| compound | space group | case | method | volume [Å³ per atom] | measured |
|---|---|---|---|---|---|
| anatase TiO2 | I41/amd | - | LAK | 11.7 | volume 11.35 Å³/atom (298 K, diffraction) |
| monoclinic Ag2ZnGeS3Te | Cm, #8 | - | HSE06 hybrid DFT | 23.7 | - |
| orthorhombic ordered Cd0.25Hg0.5Zn0.25Te | Amm2, #38 | - | HSE06 hybrid DFT | 33.7 | - |
| WC-type NbN | - | at 7.5 GPa | DFT-LDA | 10.2 | NbN (P-6m2) at ambient pressure: volume 10.44 Å³/atom (diffraction) |
| rhombohedral CaInSeS | R3m, #160 | - | TM | 24.2 | - |
| trigonal YSc2S3 | P-3m1, #164 | - | PET-OMat-S (machine-learned potential) | 18.9 | - |
| Al2Nb4MoW5 | Cm | - | r2SCAN meta-GGA | 16.3 | - |
| rhombohedral ordered Ge0.5Si0.5C | R3m, #160 | uniaxial strain ∥ [0001]: -0.5% | r2SCAN meta-GGA | 11.6 | - |